Computed values

NaAgI₆ (sodium silver iodide) in No. 2 | r2SCAN meta-GGA | ΔHf -0.6 eV atom⁻¹
Ba₆ZrO₈ (barium zirconium oxide) in No. 225 | B3PW91 | computed direct band gap 4.462 eV
BaRuF6 in R-3m | r2SCAN meta-GGA (remark: doubtful) | effective mass of electrons 6.66 m₀
intermetallic TiVPd₁₀ in No. 12 | r2SCAN meta-GGA | ΔHf -0.4 eV atom⁻¹
YCr₂Si₂ (yttrium chromium silicide) in No. 139 | PBEsol+SOC | DOS within ~0.2 eV of EF 0.440 states/eV per atom | maximum spin magnetic moment on a single atom 1.852 μ_B | largest magnitude of the atomic orbital moment μL 0.010 μ_B
Na₂PtO₃ (sodium platinum oxide) in No. 12 | CAM-B3LYP | V/N 11 Å^3/atom [expt.: Na2PtO3 (C2/c): volume = 11.23 Å³/atom (diffraction)]
TaVSi2 in R-3m | PET-MAD-S 1.6 (machine-learned potential) | V/N 16 Å^3/atom
OsTeSe in No. 10 | SCAN+rVV10 | ΔHf -0.1 eV atom⁻¹
C6H2B2Cl2Se4 in P-1, -3% biaxial strain in the (001) plane | DFT-LDA (remark: doubtful) | harmonic average of the effective mass of holes over crystal directions 2.095 m₀
intermetallic NiAg in No. 51, NSP calculation | DFT-LDA (remark: doubtful: it includes the strain energy of another functional's geometry) | ΔE relative to the ferromagnetic (FM) start 2.27 meV per Ni atom
C10H12N4O5S in P1 | TASK | computed direct band gap 3.963 eV
Sn₄Ge₂Se₃Te₃ in No. 10 | r2SCAN meta-GGA | a-axis length 7.385 Å | lattice parameter b 4.284 Å | length of lattice vector c 10.56 Å | mass per unit volume 6.165 g/cm3 | average nearest-neighbor distance ⟨dNN⟩ 2.976 Å | conventional unit cell angle β 90.20 degrees
HfVSb (hafnium vanadium antimonide) in No. 139, biaxially strained by +1% in the (110) plane, cell otherwise fixed | r2SCAN meta-GGA | DOS within ~0.2 eV of EF 0.523 states/eV per atom | E_strain 4.289 meV atom⁻¹ | mean in-plane normal stress in the tension-positive convention 3.457 GPa
TiVWCo9 in R3m, -3.6% biaxial strain in the (11-20) plane | r2SCAN meta-GGA | ε⊥ (normal to the (11-20) plane) 3.137 %
SiF₄ (silicon tetrafluoride) in No. 43 | rev-vdW-DF2 | computed direct band gap 7.668 eV
Li₃NbO₄ (lithium orthoniobate) in No. 121 | MS1 | V/N 11 Å^3/atom [expt.: Li3NbO4 (C2/m): volume = 9.48 Å³/atom (300 K, diffraction)]
intermetallic HfPdCu in No. 107, -1.5% biaxial strain parallel to (110) | HSE06 hybrid DFT | computed band gap 0.0 eV
intermetallic Pt₂In in No. 194, +2% biaxial strain parallel to (0001) | WC | DOS within ~0.2 eV of EF 0.399 states/eV per atom | E_strain 17.31 meV atom⁻¹ | mean in-plane normal stress in the tension-positive convention 7.692 GPa
Fe₂Si (diiron silicide) in No. 164, antiferromagnetic order between adjacent (11-20) planes | PBEsol+SOC (remark: doubtful: a label or description may not fit the structure that was computed) | maximum spin magnetic moment on a single atom 2.525 μ_B | relative energy vs. the run started from ferromagnetic order 42.02 meV per Fe atom
Mg₃Sc₂O₆ (magnesium scandium oxide) in No. 160 | HSE06 hybrid DFT | elastic Debye temperature θD 640.2 K
CdMn₂SSe₂ in No. 44 | MACE-MPA-0 (machine-learned potential) (remark: not the ground state) | arithmetic mean of the Voigt and Reuss shear moduli 12.42 GPa | VRH Young's modulus 34.04 GPa | Poisson's ratio (Hill) 0.371 | longitudinal acoustic velocity (polycrystalline average) 3.740 km s⁻¹ | transverse wave speed cT in a polycrystalline solid 1.694 km s⁻¹ | elastic Debye temperature θD 191.0 K
AlAs (aluminum arsenide) in No. 63 | HSE06 hybrid DFT | V/N 18 Å^3/atom [expt.: AlAs (F-43m): volume = 22.67 Å³/atom (diffraction)]
Pb₃Cd₂S₂Te₃ in No. 8, in the unit cell of Pb₃Zn₂S₂Te₃ | DFT (PBEsol) (remark: doubtful: the gap is so narrow that the bands may be crossed or inverted) | computed direct band gap 0.261 eV
TiPdSi (titanium palladium silicide) in No. 186 | HSE06 hybrid DFT | computed band gap 0.0 eV
intermetallic U₂NiZnSn₂ in No. 187, +3% biaxial strain parallel to (0001) | WC | computed band gap 0.0 eV
Sr2RhCdN in P4/mmm, -1% uniaxial strain along [001] | DFT-LDA | DOS within ~0.2 eV of EF 0.373 states/eV per atom | E_strain 1.911 meV atom⁻¹ | applied uniaxial stress (σ > 0 for tension) -2.791 GPa
intermetallic Pt₇Mn₄ in No. 2 | r2SCAN meta-GGA (remark: not the ground state; doubtful: the average over energy may be far from the value at the Fermi level itself, and can even change the other way) | DOS within ~0.4 eV of EF 0.570 states/eV per atom
intermetallic IrPtCo₃Al₅ in No. 99 | BEEF-vdW | computed band gap 0.0 eV
intermetallic Sr₂RuCuZn₆ in No. 12 | HSE06 hybrid DFT | DOS within ~0.2 eV of EF 0.317 states/eV per atom
MgPb₂ZnTe₄ (magnesium lead zinc telluride) in No. 25 | WC | V/N 38 Å^3/atom
CrPt6Sn in P4/mmm | r2SCAN meta-GGA | V/N 16 Å^3/atom
Ba₂SiO₂S₂ in No. 11 | MACE-MPA-0 (machine-learned potential) | arithmetic mean of the Voigt and Reuss shear moduli 18.62 GPa | VRH Young's modulus 47.72 GPa | Poisson's ratio (Hill) 0.281 | longitudinal acoustic velocity (polycrystalline average) 3.857 km s⁻¹ | transverse wave speed cT in a polycrystalline solid 2.127 km s⁻¹ | elastic Debye temperature θD 248.2 K